When Hf2ZnIn (No. 123) is calculated with PBEsol, the volume is 19 Å³ per atom.

We ran PBEsol on Sr2AgAuO4 (C2/m) and found that its volume is 15 Å³ per atom.

When CoBi2O6 (No. 162) is calculated with PET-OMat-S (machine-learned potential), the volume is 13 Å³ per atom.

When BeCuP (No. 216) is calculated with HSE06, the volume is 13 Å³ per atom.

When Ta2Se3 (P21/m) (-2% biaxial strain in the (010) plane) is calculated with r²SCAN, the volume is 20 Å³ per atom.

We ran r²SCAN+rVV10 on Sc3FeO (No. 221) and found that its volume is 16 Å³ per atom.

We ran PBEsol+D3 on zinc-blende ZnS and found that its volume is 19 Å³ per atom. Experiment gives ZnS (F-43m) a volume of 19.84 Å³/atom (diffraction).

We ran PBEsol on BaBeSnO4 (No. 8) and found that its volume is 16 Å³ per atom.